Computed values

## ilmenite FeTiO3 (R-3), on the r2SCAN+U structure
HSE06 hybrid DFT results
calculated band gap: 2.5 eV

## alpha-Mg3Bi2 (P-3m1)
vdW-DF-cx results
volume: 28 Å³ per atom

## Al₃Pd₂Sm (P6/mmm)
DFT (PBEsol) results
longitudinal speed of sound: 5.46 km/s
transverse speed of sound: 3.06 km/s
Debye temperature: 390 K

## triclinic CuO₄W
revPBE results
remark: it relaxed far from the starting structure
isotropic shear modulus: 28.2 GPa
isotropic Young's modulus: 72.0 GPa
isotropic Poisson's ratio: 0.275
elastic constant C11: 115 GPa
elastic constant C12: 71.9 GPa
elastic constant C13: 67.8 GPa

## Cu₂Y (Imma)
HSE06+D3 results
bulk modulus: 93 GPa

## zinc-blende AlAs (F-43m)
B3LYP results
energy of formation: -0.8 eV per atom
lab value: formation enthalpy = -28 kcal/mol

## CsCl-type CsI
HSE06 hybrid DFT results
remark: of the electrons alone, at long wavelengths
refractive index: 1.74
birefringence: 0.000
lab value: refractive index = 1.79 (typical value)

## Fe₃Y (R3̄m)
B3LYP results
lattice constant a: 5.297 Å
lattice constant c: 24.619 Å
lab value: a = 5.133, c = 24.6 Å (PuNi3 type)

## Bi₆Cu₃IS₁₀ (Pnma)
optB88-vdW results
energy of formation: -0.4 eV per atom

## rock salt CrN (Fm3̄m)
r2SCAN+D3 results
elastic constant C33: 630 GPa
elastic constant C44: 161 GPa
elastic constant C66: 161 GPa

## Cd₂O₇Re₂ (Fd3̄m)
B3LYP results
remark: in its own antiferromagnetic order
net moment: 0.0 μB per atom

## Ruddlesden-Popper Ba₃S₇Zr₂ (P4₂/mnm), structure relaxed with r2SCAN+rVV10
G₀W₀@r2SCAN results
calculated band gap: 1.9 eV
lab value: band gap = 1.28 eV (single crystal, 295 K, photoluminescence peak)

## CSnZr₂ MAX phase
r2SCAN+D4 results
energy of formation: -0.9 eV per atom

## β-BeI₂
SCAN results
lattice constant a: 12.603 Å
lattice constant c: 21.169 Å
lab value: a = 12.19, c = 21.325 Å (diffraction)

## rock salt SeSr (Fm3̄m)
revPBE+D3 results
highest phonon at Γ with LO-TO splitting: 205 cm⁻¹
LO phonon at Γ: 205 cm⁻¹
lab value: zone-centre LO phonon = 201 cm⁻¹

## Cs₂HgS₈Sn₃ (P2₁2₁2₁)
MS2 results
volume: 33 Å³ per atom
lab value: volume = 30.25 Å³/atom (293 K, diffraction)

## Ba₂O₁₅P₅Rb (Pc)
PBE0 results
calculated least direct gap: 7.91 eV

## ClH₄N (P4̄3m)
revPBE results
volume: 11 Å³ per atom

## FHg (I4/mmm)
BLYP results
energy of formation: -1.1 eV per atom
lab value: formation enthalpy = -492 kJ/mol for Hg2F2 (tetragonal, 298 K)

## AlB2-type B₂Cr
r2SCAN meta-GGA results
lattice constant a: 2.965 Å
lattice constant c: 3.081 Å
lab value: a = 2.973 Å (hexagonal)

## I₆Rb₂Te (Fm3̄m)
r2SCANh results
calculated least direct gap: 2.26 eV

## tetragonal TlInTe2 (I4/mcm)
HSE06+D3 results
volume: 31 Å³ per atom
lab value: volume = 32.38 Å³/atom (diffraction)

## Ag₈S₆Si (Pna2₁)
r2SCAN+D4 results
remark: it relaxed far from the starting structure
lattice constant a: 15.000 Å
lattice constant b: 7.398 Å
lattice constant c: 10.493 Å
lab value: a = 15.058, b = 7.436, c = 10.541 Å (298 K, powder XRD, on the paper's own axes)

## Li₂O₄W-I
B3LYP results
calculated least direct gap: 7.11 eV